Crystal	Symmetry	System	experimental value	Functional	Remark	Result
CsNi₃Sn₅	P6/mmm	-	-	a learned potential, which relaxed it where DFT didn't	-	volume, as a learned potential alone relaxes it 24.81 Å³ per atom; formation energy, as a learned potential alone relaxes it -0.273 eV per atom; energy above rivals, as a learned potential alone relaxes it 35 meV per atom
LaMnPO	P4/nmm	-	-	HSE06	-	net magnetic moment 0.00 μB/atom
scheelite-type sodium pertechnetate	-	-	-	PBE	-	theoretical band gap 2.99 eV
LaIr	Fm3̄m	-	-	PBE	-	formation energy -0.45 eV/atom
LaRu₃C	Pm3̄m	-	-	PBE	-	net magnetic moment 0.00 μB/atom
Hf₄CoZn₃	Im3̄m	-	-	r2SCAN	-	volume 17.3 Å³/atom
Pb₂InBr₅	I4/mcm	-	-	HSE06	-	theoretical least direct gap 3.32 eV
RbLi₆IrO₆	R3̄m	-	-	r2SCAN	the magnetic order is undecided	net magnetic moment 0.14 μB/atom
HfSn2O6	P42/mnm	-	-	r2SCAN	-	net magnetic moment 0.00 μB/atom
LiZnSbO₄	Imma	-	-	HSE06	-	theoretical least direct gap 3.51 eV
LiScCl2	P63/mmc	-	-	HSE06	-	theoretical least direct gap 1.44 eV
HSi₃O₅F	Pm	-	-	PBE	-	net magnetic moment 0.00 μB/atom
thortveitite-type yttrium pyrosilicate	-	start: r²SCAN	-	GW (G₀W₀@r²SCAN)	-	theoretical band gap 7.64 eV
FeNbBr6	C2	-	-	PBE+U	-	volume 35.4 Å³/atom
Ti₉Os₃Rh₄	Pm3̄m	-	-	r2SCAN	-	net magnetic moment 0.00 μB/atom
Ba₂FeGeO₆	R3̄m	-	-	r²SCAN+U	-	volume 13.1 Å³/atom
MgIr5B4	Cmmm	-	-	r2SCAN	-	density 13.63 g/cm³; cohesive energy 6.39 eV/atom; states at Fermi level 0.243 per eV per atom
TcTe₂Cl₁₂	R3̄m	-	-	r²SCAN+rVV10	-	formation energy -0.84 eV/atom
Cs₂LiRuI₆	P3̄m1	-	-	r²SCAN+rVV10	the magnetic order is undecided	largest atomic moment 0.82 μB; magnetisation 0.03 T; lead of parallel spins over the best other order 0.0 meV per magnetic atom
Cs₂RbGdCl₆	P2₁/c	-	-	r²SCAN+rVV10	-	formation energy -2.52 eV/atom
Ag2MnO2	R-3m	-	-	r2SCAN	-	density 7.63 g/cm³; energy above competing phases 52 meV/atom; cohesive energy 4.08 eV/atom; states at Fermi level 0.31 per eV per atom
RhIrBeAl	I4/mmm	-	-	r2SCAN	-	shear modulus 130 GPa; Young's modulus 329 GPa
Ni₂FeSe₄	Fd3̄m	double counting: fixed, kelvin: 600	Ni2FeSe4 (C2/m): band gap 0 eV (metallic, no gap)	PBEsol+DMFT at 600 K with a fixed double counting, paramagnetic	-	paramagnet's gap by DMFT 0.0 eV; mass enhancement by DMFT 2.8; electronic heat capacity coefficient γ by DMFT, per formula unit 32.2 mJ/(mol K²); paramagnet's largest lasting local moment along one axis by DMFT 2.1 μB; largest instantaneous local moment along one axis by DMFT 2.62 μB
Rb₂KVO₄	P2₁/m	-	-	r2SCAN	-	volume 19.2 Å³/atom
KLuO2	R-3m	-	-	HSE06	-	theoretical band gap 5.43 eV
CrUO₆	Ama2	-	-	r²SCAN+U	-	volume 21.5 Å³/atom
FeOsF₆	P1̄	-	-	r²SCAN+rVV10	-	net magnetic moment 0.00 μB/atom
FeSbO₃	R3m	-	-	r²SCAN+U	-	density 5.68 g/cm³; energy above competing phases 77 meV/atom
DySI	R3̄m	-	-	PBE	-	volume 34.5 Å³/atom
Zr₃Pt₂Al	Fd3̄m	-	-	r2SCAN	-	density 10.17 g/cm³; energy above competing phases 62 meV/atom; cohesive energy 6.27 eV/atom; states at Fermi level 0.78 per eV per atom
KZnAlAs₂	P3m1	-	-	r²SCAN+rVV10	-	volume 23.4 Å³/atom
BaHfTe₃	P6₃/mmc	-	-	HSEsol	-	formation energy -1.33 eV/atom